Simulation summary

PBEsol ΔSCF on r2SCAN+rVV10 geometries run on bare (100)-oriented silicon surface with asymmetric dimers in a primitive (2×2) pattern, C atom (bonded to 3 H and O) of intact adsorbed SiMe3(OMe), surface concentration Γ = 0.85 nm⁻² (remark: not checked against measurements; at best metastable, as a reacted form is lower; less sure, as electrons probably drifted into a level that the hole pulls down) finished: core-level C 1s binding-energy shift (relative to C bonded to 3 H and O in gaseous SiMe3(OMe)) = -0.30 eV
HSE06 on r2SCAN geometries run on amorphous InGaZnO4 generated with a cooling rate of 3 K/ps, O atom (neighbours Zn at 2.08 Å (which has 4 O), Ga at 2.13 Å (4 O), In at 2.16 Å (6 O), In at 2.17 Å (5 O); 2.52 Å from the defect) at interstitial H (charge -1; as H on metal; nearest metals Ga at 1.6 Å, Zn at 1.8 Å, Zn at 2.5 Å, Ga at 2.6 Å and Zn at 2.7 Å) (remark: such values missed their lab check; a learned potential made the glass; usually not the lowest form at this charge) finished: NQCC C_Q for ¹⁷O = 4.33 MHz, EFG tensor asymmetry = 0.78
DFT (r2SCAN) run on ferroelectric orthorhombic HfO2, hydrogen-hydrogen pair (H_i–H_i), ground-state structure at each charge state q (remark: the pair may not be bound; not checked against measurements) finished: lowest principal value of the force dipole tensor at defect charge q = +2, Fermi level at the top of the valence band (positive when it dilates the crystal) = -1.2 eV, elastic dipole tensor, middle principal component, q = +2, EF at VBM, positive if the defect expands the lattice = 5.4 eV, maximum principal elastic dipole, charge +2, EF − E_VBM = 0 (positive for expansion) = 11.0 eV
transition-state theory on rev-vdW-DF2//r2SCAN+rVV10 run on amorphous Al2O3 with 7.2 OH per 100 Å² of surface, tricarbonyl(cycloheptatriene)molybdenum adsorbed on a full inhibitor layer of (dimethylamino)trimethylsilane (bound by SiMe3(NMe2) + H* → SiC3H9* + C2H7N; 2.7 per nm²), lateral cell area: 1.11 nm² (remark: not checked against measurements; one patch of a glass that a learned potential made; the slab has a lower form; with estimated vibrations) finished: molecular desorption activation energy from the local Arrhenius slope at 250 °C = 0.60 eV, lg(k_des/s⁻¹), molecular desorption, T = 150 °C = 10.8, lg(k_des/s⁻¹), molecular desorption, T = 250 °C = 12.2, lg(k_des/s⁻¹), molecular desorption, T = 350 °C = 13.1
DFT (r2SCAN) run on Σ3 (44-5)/(-2-27)[1-10] asymmetric tilt grain boundary in fcc Cu finished: largest interstitial site radius, taken to the nearest atomic centre rather than the atom's surface = 1.92 Å
PBEsol on HSE06 geometries run on monoclinic ZrO2 (P21/c), titanium at the zirconium position (Ti_Zr), charge -2, spin 1, about C1 symmetry, nucleus: Zr with 7 O at 1.98 to 2.32 Å, 3.93 Å from the atom with the most spin (remark: not checked against measurements) finished: e²qQ/h (⁹¹Zr) = -32.9 MHz
RPBE run on CrB-type NbB finished: length of lattice vector a = 3.3194 Å, b = 8.7967 Å, cell parameter along the c axis = 3.1857 Å [experiment: a = 3.297, b = 8.722, c = 3.165 Å (on the paper's own axes)]
HSE06-D3(BJ)//r2SCAN+rVV10 run on fluorinated bixbyite In2O3(111), F areal density 3.4 × 10¹⁴ cm⁻², reaction InH* + 2 F* → In vacancy + InHF2(g) at a top In atom (originally bonded to 3 O and 3 F), lateral cell area of 1.78 nm² (remark: not checked against measurements; a state may be metastable) finished: etch product desorption energy = 4.70 eV
DFT (PBEsol) run on calcium-doped tetragonal Hf0.5Zr0.5O2 (space group P42/nmc) with Ca on 3.12% of its cation sites and compensating vacancies on 1.56% of its O sites, epitaxially strained to the (001) plane of the polar phase at -1% biaxial strain, in its own lowest-energy orientation, single Zr16Hf15CaO63 SQS (remark: the same calculation in r2SCAN+rVV10 missed its lab check) finished: ΔE relative to the polar Pca2_1 film = 34.5 meV per formula unit
DFT (r2SCAN) run on RuAl (Pm-3m), N trapped at a vacancy of Ru, N next to 2 Al and 3 Ru, including the vacancy's formation, N taken from NH3 with release of H2, removed Ru referred to the pure element (remark: not checked against measurements) finished: energy of solution ΔE_sol (ZPE not included) = 2.90 eV, ZPE-corrected solution energy = 2.50 eV
LAK on r2SCAN geometries run on amorphous In-Zn oxide (In:Zn = 2:1), O atom (bonded to 1 In and 3 Zn at 1.93 to 2.45 Å), defect-free, quenched sample 1 (remark: such values missed their lab check; a learned potential made the glass) finished: NQCC C_Q for ¹⁷O = -1.46 MHz
hybrid DFT (HSE06) run on monoclinic Sn2Cu5Te7 (C2), structure optimized with r2SCAN, axes chosen so that a > c > b (remark: without dispersion, so weakly bound layers or chains may lie too far apart) finished: mean Fermi velocity vF = 5.30 ×10⁵ m/s
r2SCAN+rVV10 run on beryllium-doped tetragonal Hf0.5Zr0.5O2 (space group P42/nmc) with Be on 3.12% of its cation sites and compensating vacancies on 1.56% of its O sites, fully relaxed, single Zr16Hf15BeO63 SQS (remark: the tetragonal cell is distorted, and is tetragonal only on average; the cell is held, and may deform if free) finished: average Born effective charge of Be = 2.02 e, average Born effective charge of Hf = 5.24 e, average Born effective charge of Zr = 5.34 e, average Born effective charge of O = -2.64 e
transition-state theory on rev-vdW-DF2//r2SCAN+rVV10 run on amorphous SiO2 with 4.1 OH per 100 Å² of surface, reaction O-H* + SiH3(NiPr2) → O-SiH2(NiPr2)* + H2 (SiH3(NiPr2) = (diisopropylamino)silane), 1.45 nm² slab cell, gas phase at 10 Pa (remark: this method missed its lab check on sticking probabilities; one patch of a glass that a learned potential made; the adsorbed and transition states count from slightly different forms of the surface; the slab has a lower form; with estimated vibrations) finished: log10 of the rate constant from the adsorbed state in s⁻¹ at 250 °C = -2.9
rev-vdW-DF2 run on N in place of one Ni atom in the top plane of the ferromagnetic Ni(111) surface, relaxed N position: off-site (remark: metastable, as the impurity lies lower away from the site) finished: vertical offset of N above the highest atoms of the clean substrate = -0.02 Å, N displacement from the ideal lattice site = 1.08 Å, N–Ni nearest-neighbour distance = 1.76 Å, net charge on nitrogen (Bader partitioning) = -0.85 e, change in the slab's magnetic moment = -2.2 μB, maximum host-atom displacement Δr_max = 0.45 Å
r2SCAN-D4/SMD//B3LYP-D4 with 12 explicit outer waters run on solution-phase equilibrium [Hg(H2O)6]²⁺ ⇌ [Hg(OH)(H2O)3]⁺ + H⁺ + 2 H2O (solvent: water) (remark: the same calculation in ωB97M-V/SMD missed its lab check; the method's mean absolute error on like measurements is 2.6 log units) finished: dissociation constant (pKa, 25 °C) = 0.4
ωB97X-D3(BJ) run on gas-phase oxidative-addition reaction [Ir(acac)(CO)2] + HCl → [IrH(acac)Cl(CO)2], acac: acetylacetonate finished: S(TS) − S(separated reactants) at 298 K and 1 bar on the singlet spin surface = -136.3 J/(mol K), zero-point energy of the singlet transition state relative to the separated reactants = 0.7 kJ/mol
r2SCAN ΔSCF on HSE06 geometries run on orthorhombic-phase (100) Hf0.5Zr0.5O2 on top of a-Al2O3, Zr atom (bonded to 7 O at 1.99 to 2.53 Å; 1.1 Å into the orthorhombic Hf0.5Zr0.5O2 from the interface) in a stack (remark: atoms' shifts narrowly missed their lab check; one small model of the interface; the alloy is an ordered stand-in) finished: Zr 3d core-level shift relative to the mean binding energy inside orthorhombic Hf0.5Zr0.5O2 = -0.06 eV
DFT-LDA run on polar orthorhombic (Pca21) HfO2 with Mg on 3.12% of the cation sites and compensating vacancies on 1.56% of the O sites, (001) film at +3% biaxial strain, one quasi-random Hf31MgO63 cell, single domain, axis 1 the long one and 3 along the polarization as counted from fluorite (remark: not checked against measurements) finished: stiffness coefficient C44 = 82 GPa, stiffness coefficient C55 = 64 GPa, stiffness coefficient C66 = 100 GPa
ωB97M-V/C-PCM//B3LYP-D4 run on the aqueous cleavage of the Si-Br bond of SiH3-Br by HF, 3 further explicit waters, etchant at 1 mol/L, associative path (remark: this method missed its lab check) finished: Gibbs free energy of the reactant complex relative to the separated reactants at 25 °C = 26.7 kJ/mol, Gibbs energy change at 25 °C on going from the separated reactants to transition state 1 (Si-F formation accompanied by 2 H transfers) = 29.7 kJ/mol, ΔG(separated reactants → intermediate adduct) at 25 °C = -5.1 kJ/mol, ΔG(separated reactants → product complex) at 25 °C = -23.8 kJ/mol
harmonic transition-state theory on optB88-vdW//rev-vdW-DF2 run on the reaction AlH3I* → AlH2I* + H* on Al-terminated θ-CuAl2(001) (remark: the same calculation in rev-vdW-DF2 missed its lab check on barriers) finished: decadic logarithm of the forward rate coefficient in s⁻¹ at 200 °C = 7.4, decadic logarithm of the forward rate coefficient in s⁻¹ at 300 °C = 8.5, decadic logarithm of the forward rate coefficient in s⁻¹ at 400 °C = 9.3, log10 kb (s⁻¹ per site, unit coverages) at 300 °C = 10.3
r2SCAN on r2SCAN+rVV10 geometries run on Mo(110), with half a layer of O in threefold hollows (2×1), N atom (bonded to 3 Si) of intact adsorbed trisilylamine, coverage 0.89 per nm² (remark: at best metastable, as a reacted form is lower) finished: ground-state q_Bader(N) = -2.29 e, N Bader charge (core-hole state, incl. hole charge) = -1.74 e, adsorbate Bader electron gain in the core-hole state (overstates charge transfer) = 0.46
RPBE//rev-vdW-DF2 run on W((CH3)3CN)(N(CH3)2)2 adsorbed on W(110) (remark: the same calculation in rev-vdW-DF2 missed its lab check) finished: formation energy w.r.t. W(s) + CH4(g) + NH3(g) + H2(g) = 7.55 eV
ωB97M-V//ωB97X-D3(BJ) run on e + TeF5 → F + TeF4+ + 2e (dissociative ionization, gas phase) (remark: not checked against measurements) finished: Eth (thermochemical, 0 K) = 13.86 eV
r2SCAN+rVV10 run on monoclinic (P21/c) Hf0.5Zr0.5O2 with Ca on 6.25% of the cation sites and compensating vacancies on 3.12% of the O sites, stress-free, one quasi-random Hf15Zr15Ca2O62 cell finished: average effective coordination number of O = 3.4, average bond length of O = 2.134 Å
DFT (r2SCAN) run on Pca2₁ Hf0.5Zr0.5O2 with 12.5% Sm on cation sites, compensated by vacancies on 3.12% of O sites, fully relaxed, single Hf14Zr14Sm4O62 SQS (remark: not checked against measurements; the polar phase is strongly distorted) finished: isotropic aggregate bulk modulus, (KV + KR)/2 = 194 GPa, modulus of rigidity (Hill average) = 87 GPa
HSE06 on r2SCAN+rVV10 geometries run on I41/amd TiO2 (anatase) as a freestanding (110) slab 12 cation layers thick, 25 Å² surface cell, 1 H2O added to each of the top and bottom faces (remark: not checked against measurements; sensitive to the arrangement of H) finished: absolute vacuum-level difference between the two surfaces = 0.00 eV, ionisation energy change ΔIE from the bare film (bulk band-edge reference, two-face average) = 0.67 eV
r2SCAN+rVV10//rev-vdW-DF2 run on H2* → 2 H* on O-precovered Rh(111) (7.9 O/nm²), simulation cell of 1.01 nm² in the surface plane (remark: the same calculation in rev-vdW-DF2 missed its lab check on clean surfaces' barriers; the layer rearranges into a higher form than its reference, and a lower one may exist; the search may have missed a lower arrangement of the layer; getting through the layer probably has a higher barrier; the slab's lower magnetic state isn't used; it binds differently on the clean surface) finished: change in apparent activation energy relative to the clean surface, both measured from the gas phase = 0.59 eV
DD-PBE0 on HSE06 geometries run on alpha-quartz GeO2, vacancy-hydrogen pair (V_O–H_i), charge 0, spin 1/2, about C1 symmetry, nucleus: Ge with 3 O at 1.78 to 2.17 Å, 2.78 Å from the atom with the most spin (remark: this charge is never the stable one) finished: ⁷³Ge quadrupolar coupling constant = -106 MHz, Voronoi atomic spin population ρ = 0.205 electrons
DFT (r2SCAN) run on amorphous indium gallium zinc oxide with an atomic ratio of In:Ga:Zn = 4:2:3, O atom (bonded to 1 In, 2 Ga and 1 Zn; 2.91 Å from the defect) at interstitial H (charge +1; as a hydroxyl; nearest metals Ga at 2.4 Å, Zn at 2.5 Å, In at 2.5 Å, Zn at 2.7 Å and In at 2.7 Å) (remark: such values missed their lab check; a learned potential made the glass; the sign means little, as η is near 1) finished: NQCC C_Q for ¹⁷O = 2.36 MHz, EFG tensor asymmetry = 0.94
HISS run on fluorine substituting for oxygen in amorphous indium gallium oxide with In:Ga = 2:1, on a host O site, original nearest neighbours Ga (1.92 Å), Ga (1.93 Å), In (2.12 Å) and In (2.17 Å) (remark: a learned potential made the glass; not checked against measurements; one site in one model) finished: energy of reaction of ½F2 with the oxygen vacancy of charge 0 to give a filled site of charge +1 (Fermi level at the bottom of the conduction band, negative if energetically favourable) = -5.00 eV, energy of reaction of ½F2 with the oxygen vacancy of charge +2 to give a filled site of charge +1 (Fermi level at the bottom of the conduction band, negative if energetically favourable) = -5.03 eV
HSE06 on r2SCAN geometries run on amorphous In-Ga-Zn oxide (In:Ga:Zn = 3:1:1), O atom (bonded to 1 In, 1 Ga and 1 Zn; 2.44 Å from the defect) at interstitial H (charge -1; as H on metal; nearest metals Ga at 1.7 Å, In at 1.8 Å, Zn at 2.7 Å, In at 3.2 Å and In at 3.3 Å) (remark: such values missed their lab check; a learned potential made the glass; usually not the lowest form at this charge) finished: NQCC C_Q for ¹⁷O = 3.75 MHz